[SevenNet-0 (machine-learned potential)] Al2Si2S3O3 (P1): shear modulus (VRH average) = 37.77 GPa, Hill Young's modulus E_H = 95.19 GPa, max. Γ phonon freq. (computed cell) = 735.6 cm-1, polycrystalline Poisson's ratio ν (Hill average) = 0.260, isotropic aggregate V_P = 6.381 km s⁻¹, S-wave velocity of the polycrystalline material = 3.633 km s⁻¹
[LDA] Sn2STe3 (Cm) (remark: doubtful: it relaxed to a cell whose proportions differ from the given one's by over 8%): density of states within about 0.2 eV of the Fermi energy = 0.446 states/eV per atom
[CAM-B3LYP] magnesium telluride (MgTe) (R-3m), ε_[11-20] = -3%, uniaxial: computed min. direct gap = 5.637 eV [measured: unstrained MgTe (F-43m): band gap = 3.67 eV (2 K)]
[PBEsol] body-centered cubic wolfram: λ_e-ph = 0.299, electron mean free path at room temperature = 17.28 nm [measured: electron–phonon coupling constant = 0.28 (empirical, from tunnelling, Tc and specific heat)]